DFT results

| formula | symmetry | case | method | calculated electronic band gap [eV] | experimental value |
|---|---|---|---|---|---|
| Li4BaN2 | I41/amd | (110) surface, 5.5 Å film | DFT-PBE | 0.00 | - |
| SiO<sub>2</sub> (silica) | Cc, monoclinic | (0 1 0) face, film 13.2 angstroms in thickness | HSE06@PBE | 3.49 | bulk SiO2 (quartz, P3121): band gap 9.0 eV (approximate) |
| corundum-type lutetium sulfide | - | - | r2SCAN+D4 | 2.80 | band gap 3.2 eV |
| GeSiO<sub>4</sub>(0 0 1) slab | P2<sub>1</sub>/c, monoclinic | film 9.4 angstroms in thickness | DFT-PBEsol | 2.60 | - |
| HfSi2N4 | Pm | - | DFT-PBEsol | 2.39 | - |
| Ga<sub>3</sub>PAsSb | P3m1, trigonal | - | DFT-r2SCAN | 0.00 | - |
| ScZn2 | I41/amd | (001) surface, 5.9 Å film | DFT-PBE | 0.00 | - |
| PtSi | - | (100) film, about 11 Å thick | DFT-PBEsol | 0.00 | - |